La₂SSe₂ [Immm] was studied in hybrid DFT (HSE06), where its calculated E_gap equals 2.39 eV.
Within MACE-MPA-0 (machine-learned potential), TaMoCN [Pmn21] is found to have a bulk modulus of 223 GPa.
LuSeF [P-6m2] was studied in SOGGA, where its calculated E_gap equals 1.51 eV.
Hf₃SiC [Pm-3m] was studied in DFT (r2SCAN), where its near-Fermi-level density of states (DOS, window half-width ≈ 0.2 eV) equals 0.714 states/eV per atom.
PdNiGeSi [Pmn21] was studied in DFT (r2SCAN), where its bulk resistivity at room temperature equals 14.4 μΩ cm.
TlBiS₂ (thallium bismuth sulfide) [R-3m] (at 0.5 GPa) was studied in DFT (r2SCAN) (remark: doubtful), where its average ε∞ equals 12.74, its isotropic average of the lattice thermal conductivity tensor at room temperature equals 1.150 W/m·K, its κ_lat ⊥ c at room temperature equals 1.279 W/m·K, its κL along the c axis at room temperature equals 0.892 W/m·K, its average lattice thermal conductivity of the isotopically pure crystal at room temperature equals 1.151 W/m·K and its n∞ (orientational average) equals 3.570. Experiment gives TlBiS2 (R-3m) at ambient pressure a thermal conductivity of 0.875 W/(m K) (300 K).
w-boron nitride (+1.2% uniaxial strain along [1-100]) was studied in TPSS, where its calculated E_gap equals 5.30 eV. As measured, unstrained BN (phase not stated) has a band gap of 5.9 eV (298 K).
Within DFT (PBEsol), CsCaP [P4/nmm] is found to have an average volume per atom of 33.4 Å3/atom.